DFT results

With revPBE+D3, we obtain for GdFeO3-type YTiO3 a formation energy from the elements of -3.20 eV per atom.

With PBE0, we obtain for Hg3AsS4Cl [P63mc] a formation energy from the elements of -0.33 eV per atom.

With HSE06+D3, we obtain for Th3Si2 [P4/mbm] a formation energy from the elements of -0.81 eV per atom. In the lab, it shows a formation enthalpy of -279.6 kJ/mol, or -0.5796 eV/atom (298 K).

Calculations on marcasite-type osmium diantimonide with r2SCAN-L yield a formation energy from the elements of -0.01 eV per atom. Experiment gives OsSb2 (Pnnm) a formation enthalpy of -22.2 kJ/mol, or -0.0767 eV/atom (powder, high-temperature direct synthesis calorimetry).

With DFT (PBE), we obtain for santarosaite (copper metaborate) a formation energy from the elements of -1.88 eV per atom.

With r2SCANh, we obtain for monoclinic arsenic telluride a formation energy from the elements of 0.01 eV per atom. In the lab, it shows a formation enthalpy of -9 kcal/mol (298 K).

Calculations on L12 YbIn3 with DFT (PBE) yield a formation energy from the elements of -0.36 eV per atom.

Calculations on cuprous chromite (CuCrO2) [R-3m, No. 166] with PBE+D3 yield a formation energy from the elements of -1.40 eV per atom. Experiment gives CuCrO2 (R-3m) a formation enthalpy of -670.8 kJ/mol (delafossite 3R, powder, 298 K, third-law analysis of literature emf data with measured heat capacity).